SiO2 (010) (space group Pna21), 7.1 Å film; GGA-PBEsol; conduction band minimum below the vacuum level 4.62 eV [experimental value: SiO2 (amorphous): electron affinity 0.9 eV (300 K, approximate)]
vacancy-ordered double perovskite Cs2SnCl6 (space group Fm-3m), (111) surface, 17.9 Å film; DFT-LDA; computed band gap Eg 2.56 eV [experimental value: bulk Cs2SnCl6 (cubic vacancy-ordered double perovskite, Fm-3m): optical gap 3.97 eV (powder, UV-visible reflectance/absorption)]
HfZrTi2N4 (space group I-4m2), V substituting for Ti (site 2 of 2), 1 in 8; GGA-PBE; substitution energy 1.55 eV
WC-type TaN (11-20), 8.8 Å film; GGA-PBEsol; work function 4.52 eV [experimental value: TaN (phase not stated): work function 4.3 eV (film, approximate, gate metal)]
MoWO6 (molybdenum tungsten oxide) (space group P4mm), neutral oxygen vacancy defect (next to 1 W), 32-atom cell; GGA-PBE; net magnetic moment of the simulation cell (spin only) 0.001 μ_B; maximum site-projected spin moment 0.000 μ_B
NiPd intermetallic, (110) slab, about 8 Å thick ({100} on the underlying cubic axes), with Au for the outermost Ni; GGA-PBE; net spin moment 0.31 μB/atom
Na2In3SnPb2 intermetallic (space group Pmmm); GGA-PBE; mean interatomic distance between tin and its 12 nearest neighbouring atoms 3.369 Å
Cs2Ge2I2ClBr3 (space group P1); PET-OMat-S+D3(BJ) (machine-learned potential); bulk elastic modulus 13 GPa
GaAlNAs (space group P3m1), neutral arsenic-on-gallium antisite, 36-atom cell; PBE+D3(BJ); electronic density of states near the Fermi level (within about 0.4 eV) 0.098 states/eV per atom
PdSeS (space group Pca21); WC; computed band gap Eg 0.53 eV [experimental value: PdSeS (PdS2 type): band gap 0.65 eV]
Co2B (cobalt boride), (101) slab, about 8 Å thick, with C for the outermost B; WC; electronic density of states near the Fermi level (within about 0.2 eV) 1.168 states/eV per atom; spin polarization ratio near the Fermi energy -52.45 %; maximum site-projected spin moment 1.146 μ_B
In3GaN4 (space group Pm); SevenNet-0 (machine-learned potential); V/N 14.9 Å³ per atom
Hf2ZrC2N (space group P3m1), tin dopant on a hafnium site (next to 6 C), under +2.4% of biaxial strain in the (0001) plane, 25% Sn; LAK; electronic density of states near the Fermi level (within about 0.4 eV) 0.210 states/eV per atom
Zn3CdS4 (space group P-43m); MACE-MPA-0 (machine-learned potential); V/N 21.6 Å³ per atom
MgZnO2 (space group P3m1); WC; computed largest gap near EF 1.641 eV; computed ε(lowest unoccupied) − ε(highest occupied) 1.641 eV [experimental value: MgZnO2 (alloy, P63mc): band gap 4.5 eV (film)]
Cs2SnPbCl3Br3 (space group Pm); GGA-PBE; average electron effective mass 0.22 m0